Simulation summary

We ran PET-OMat-S (machine-learned potential) on HgS₂Te₃Zn₄ [Cm] and found that its K_0 is 47 GPa. When a N-on-C substitution (N_{C}) (site 4 of 5) in germanium carbide [P3m1] (1 out of 15) is calculated with LDA, the calculated max. energy gap near E_F is 1.700 eV and the calculated occupied-unoccupied gap is 0.000 eV. When Cu4ZrS4 [I-42m] is calculated with PBEsol, the elastic stiffness c13 is 68.14 GPa, the elastic stiffness c33 is 120.5 GPa, the elastic stiffness c44 is 34.25 GPa, the Poisson's ratio from the Hill-averaged bulk and shear moduli is 0.315, the polycrystalline P-wave velocity is 5.284 km/s and the transverse acoustic velocity v_T in polycrystalline form is 2.744 km/s. We ran r²SCAN+rVV10 on a sheet of HgPH3 [P21/m] (2 layers) and found that its EA is 2.82 eV. When a (11-20)-oriented GeSe₃Sn₂ surface [P3m1] (slab thickness = 6.2 Å) is calculated with HSE06, the surface energy σ is 0.29 J/m2. We ran PBE0 on a Ge-on-Al substitution (Ge_{Al}) (next to 3 P and 1 Sb) in Al₂Ga₂P₃Sb [P3m1] (dopant: Ge, 25%) and found that its calculated occupied-unoccupied gap is 0.000 eV. When a Ni-on-Co substitution (Ni_{Co}) in Al₉CoMoRu [R3] (1 out of 4) is calculated with SevenNet-0 (machine-learned potential), the substitution energy E_sub is -0.11 eV. When CdHfO₅Ti [Cmc2₁] is calculated with PBEsol, the median photon energy hν for optical transitions is 6.793 eV. When a neutral Co vacancy (V_{Co}) in CoHf₂NiSi₂ [R3m] (24-atom host supercell, chemical potentials taken from the elemental phases) is calculated with HSE06 (remark: doubtful: it includes the strain energy of another functional's geometry), the E_form is 0.05 eV. We ran LDA on In₇Mg [Fm-3m] (remark: doubtful) and found that its electronic density of states near the Fermi level (within about 0.4 eV) is 0.521 states/eV per atom. When a (0 0 1)-oriented anticotunnite dimagnesium silicide surface (slab thickness = 12.0 Å) is calculated with optB86b-vdW, the electronic density of states near the Fermi level (within about 0.2 eV) is 0.202 states/eV per atom. We ran HSE06 on a (1 1 0)-oriented AgCl₆Cs₂Ir surface [Fm-3m] (slab thickness = 7.1 Å) and found that its EA is 4.18 eV. When InSSc₃ [R-3m] is calculated with r²SCAN+D3(BJ), the electronic density of states near the Fermi level (within about 0.4 eV) is 0.568 states/eV per atom. When a (0 1 0)-oriented BeSe₂Zn surface [Pmc2₁] (slab thickness = 6.6 Å) is calculated with LDA, the valence band maximum below the vacuum level is 5.96 eV. We ran PBEsol on a Pd-on-Sb substitution (Pd_{Sb}) (site 2 of 2) in hexagonal GST147 [P-3m1] (1 out of 16) (remark: doubtful) and found that its net magnetic moment of the simulation cell (spin only) is 0.000 μ_B and its maximum site-projected spin moment is 0.000 μ_B. We ran r²SCAN on a neutral Ge vacancy (V_{Ge}) (next to 3 Si and 1 Sn) in Ge₅Si₃Sn₄ [P3m1] (36 atoms per supercell) and found that its average outward relaxation of the first-neighbor shell around the defect is -0.513 Å and its max. displacement of host atoms is 2.213 Å. We ran rev-vdW-DF2 on TaSiC2 [Cm] and found that its electronic density of states near the Fermi level (within about 0.2 eV) is 0.321 states/eV per atom. We ran r²SCAN on a neutral Zr vacancy (V_{Zr}) (next to 6 Al, 7 Au and 1 Ni) in Al₂Au₃NiZr₂ [P3m1] (32 atoms per supercell) and found that its average outward relaxation of the first-neighbor shell around the defect is -0.015 Å and its max. displacement of host atoms is 0.140 Å. We ran r²SCAN on MgPtRhTi [P-42m] and found that its enthalpy of formation is -0.85 eV atom⁻¹. We ran HSE06 on Ag₄BiMg₄Sb₃ [I4mm] and found that its calculated energy band gap is 0.00 eV. When a (1 0 0)-oriented Ca₃HfN₆Zr₂ surface [C2/m] (slab thickness = 14.1 Å) is calculated with r²SCAN, the EA is 2.46 eV. In experiments on CoTeMoO6 (P21212), the ordered moment is 3.13 μB (for Co, 10 K, powder neutron diffraction). When CoTeMoO6 [P21212] is calculated with PBEsol+SOC (remark: not the ground state), the maximum site-projected spin moment is 2.585 μ_B and the largest absolute orbital contribution to an atom's magnetic moment is 0.154 μ_B. We ran r²SCAN on a Co-on-Pt substitution (Co_{Pt}) in BPt₂Y [P3₂12] (1 out of 18) and found that its substitution energy E_sub is 1.86 eV. We ran HISS on Pd13Ni2 [P-1] and found that its calculated energy band gap is 0.00 eV.